[r²SCAN] Ta3Nb2Ru (Imma): Vzz at the Ru nucleus = -3.99 ×10²¹ V/m², EFG asymmetry (Ru) = 0.11, Ru quadrupolar coupling magnitude = 44.4 MHz, highest Ru NQR frequency = 13.3 MHz
[r²SCAN] InZn4Au3Sr2 (#115): ε1 at 633 nm = -15, Im(ε) at 633 nm = 15
[r²SCAN+U+rVV10] Rb3AgMn2Br9 (P-3m1): enthalpy of formation = -1.39 eV atom⁻¹
[r²SCAN] Zr3CN2 (P-3m1) (remark: metallic, and in good metals electrons carry most of the heat): carrier thermal conductivity at room temperature according to the Wiedemann–Franz law = 47 W/m-K, Pugh's ratio B/G = 1.48, longitudinal elastic wave velocity (vl) = 8.24 km s⁻¹, transverse sound velocity = 4.92 km s⁻¹, Debye velocity = 5.44 km s⁻¹, TD = 700 K, minimum phonon thermal conductivity = 1.9 W/m-K
[r²SCAN+rVV10 shifted to the HSE06 gap] ScCsGeSe3 (#11): refractive index n at 30° from [100] (λ = 589 nm) = 2.63, n (λ = 589 nm, E at 54° to c) = 2.90, refractive index nb at 589 nm = 4.25
[r²SCAN+rVV10] C12H16O3 (#4): average atomic basin volume of carbon from Bader analysis = 9.3 Å3, average atomic basin volume of hydrogen from Bader analysis = 5.8 Å3, average atomic basin volume of oxygen from Bader analysis = 15.8 Å3
[r²SCAN] Ga16Co3 (#68): dNN(Co–Ga) = 2.32 Å, nearest-neighbour Ga–Ga distance = 2.57 Å
[r²SCAN] MgNb3S6 (P6322): width of the photon-energy range with hyperbolic dispersion = 0.16 eV, mean imaginary part of the interband dielectric function from 800 to 2500 nm = 0.18
[HSE] V2O3 (#2): theoretical Eg (direct) = 2.66 eV; vs experimental value: V2O3 (C2/c): band gap = 0.6 eV (at an unstated temperature)
[r²SCAN+rVV10] C16H12ClNO2S (#9): average atomic basin volume of carbon from Bader analysis = 9.9 Å3, average atomic basin volume of hydrogen from Bader analysis = 6.1 Å3, average atomic basin volume of oxygen from Bader analysis = 18.1 Å3, average atomic basin volume of nitrogen from Bader analysis = 12.8 Å3, average atomic basin volume of sulfur from Bader analysis = 27.4 Å3, average atomic basin volume of chlorine from Bader analysis = 28.5 Å3
[r²SCAN] NaBa2Cu3O6 (Fmmm): dNN(Cu–O) = 1.84 Å, dNN(Na–O) = 2.39 Å, dNN(Ba–O) = 2.74 Å
[r²SCAN] Ca5Te3O14 (#64): mean Bader charge on calcium atoms = 1.63 e, mean Bader charge on tellurium atoms = 3.45 e, mean Bader charge on oxygen atoms = -1.32 e